Calculated properties

RbSrCO3F(11-20) surface in P-6m2, d_slab = 5.3 Å | DFT-PBEsol | computed minimum direct band gap: 3.638 eV
disilicon dinitride oxide(010) surface in Cmc21, d_slab = 8.3 Å | DFT-HSE06 | computed minimum direct band gap: 4.473 eV
rubidium silver hafnium telluride RbAgHfTe3 in P21/m, (010)-oriented surface, d_slab = 4.2 Å | DFT-PBEsol | computed minimum direct band gap: 1.439 eV
Bi4SSe5 in C2/m, sheet, 1 layer | HSE06@PBE | computed minimum direct band gap: 1.745 eV
ZrGeTe4(110) surface in Cmc21, d_slab = 7.7 Å | HSE06@PBE | computed minimum direct band gap: 0.999 eV
trigonal lithium niobate | HSE06@PBE | computed minimum direct band gap: 5.593 eV [measured: smallest direct gap 3.9 eV (single crystal, 298 K, direct transition)]
tetragonal thallium indium ditelluride(101) surface in I4/mcm, d_slab = 10.9 Å | DFT-PBEsol | computed minimum direct band gap: 0.910 eV
BaScO2I(100) surface in Cmcm, d_slab = 6.0 Å | HSEsol | computed minimum direct band gap: 3.510 eV
2H-LiNbS2(11-20) surface, d_slab = 6.7 Å | HSE06@PBE | computed minimum direct band gap: 0.643 eV
4H-silicon carbide(10-10) surface in P63mc, 5.4 Å film with H-terminated surfaces | HSE06@PBE | computed minimum direct band gap: 4.222 eV [measured: bulk SiC (3C, F-43m): smallest direct gap 5.8 eV (X5v-X1c critical point transition, assigned with band calculation, reflectivity)]
Sb4SSe2Te3 in Cm | PBE+D3(BJ) | computed minimum direct band gap: 0.194 eV
Ge2N2O in Cmc21 | PBE+D3 | computed minimum direct band gap: 2.838 eV
strontium tin sulfide SrSnS3 in Pnma, (010)-oriented surface, d_slab = 7.7 Å | HSE06@PBE | computed minimum direct band gap: 1.925 eV
cadmoselite (cadmium selenide), (10-10)-oriented surface, d_slab = 14.8 Å | rVV10 | computed minimum direct band gap: 0.916 eV [measured: CdSe (P63mc): band gap 1.75 eV (n-type)]
CsLiCrO4 in F-43m, (110) surface, 11.6 Å film | PBE0 (remark: doubtful) | computed minimum direct band gap: 4.562 eV
beta-zirconium nitride chloride, atomically thin sheet, 2 ML | r2SCAN+rVV10 | computed minimum direct band gap: 2.450 eV [measured: bulk ZrNCl (R-3m): smallest direct gap 3.4 eV (at an unstated temperature, by optical absorption)]
WMoS2Se2 in Cm | DFT (LDA) | computed minimum direct band gap: 1.382 eV [measured: WMoS2Se2 (alloy, P63/mmc): optical gap 1.74 eV (nanostructure, UV-Vis absorbance)]
lead bromide in Cmce, atomically thin sheet, layer number N = 1 | DFT (LDA) | computed minimum direct band gap: 2.942 eV [measured: bulk PbBr2 (Pnma): band gap 4.1 eV (8 K, two-photon excitation spectroscopy)]
InBPSb(11-20) surface in P3m1, d_slab = 3.9 Å | PBE0@PBE | computed minimum direct band gap: 2.170 eV
ordered Ga0.75Al0.25N in P3m1 | HSE06@PBE | computed minimum direct band gap: 3.393 eV [measured: Ga0.75Al0.25N (alloy, P63mc): band gap 3.95 eV (film, 106 nm, 300 K, spectroscopic ellipsometry)]
AlGa2B3N6 in Cm, (010) surface, 4.3 Å film | DFT-r2SCAN | computed minimum direct band gap: 1.117 eV
Ga2AlP2As(11-20) surface in P3m1, d_slab = 9.8 Å | RPBE | computed minimum direct band gap: 1.202 eV
WZ aluminum arsenide(11-20) surface, d_slab = 10.0 Å | DFT-HSE06 | computed minimum direct band gap: 2.418 eV [measured: bulk AlAs (F-43m): smallest direct gap 3.0 eV (approximate)]
PbFCl-type calcium hydride bromide | PBE+D3(BJ) | computed minimum direct band gap: 3.863 eV
ordered Hf0.25Zr0.75Se2 in P-3m1 | r2SCAN+rVV10 | computed minimum direct band gap: 0.529 eV
CuPt-ordered In0.5Al0.5P(11-20) surface, d_slab = 6.0 Å | HSE06@PBE | computed minimum direct band gap: 1.258 eV [measured: In0.5Al0.5P (alloy, F-43m): smallest direct gap 2.61 eV (film, 6e+17 carriers per cm³, p-type cladding layer in laser structure, photoreflectance)]
BN in F-43m, (110) surface, 9.0 Å film | DFT-r2SCAN | computed minimum direct band gap: 3.338 eV [measured: BN (hexagonal (h-BN), P63/mmc): smallest direct gap 6.45 eV (film, doped, 300 K, photocurrent excitation spectroscopy)]
ordered AlSe0.5S0.5(100) surface in Pmn21, d_slab = 5.6 Å | PBE0@PBE | computed minimum direct band gap: 2.485 eV
hexagonal molybdenum ditelluride, atomically thin sheet, 3 ML | rev-vdW-DF2 | computed minimum direct band gap: 1.062 eV [measured: bulk MoTe2 (P63/mmc): smallest direct gap 1.06 eV (spectroscopic ellipsometry)]
hafnium oxide, slab cut parallel to the (100) plane, with a thickness of about 9 Å | HSE06@PBE | computed minimum direct band gap: 4.953 eV
SnGe2SeTe2 in P3m1, (11-20) surface, 4.2 Å film | LAK | computed minimum direct band gap: 1.259 eV
β-PtI2 in P21/c, (010) surface, 12.8 Å film | DFT-PBE | computed minimum direct band gap: 0.524 eV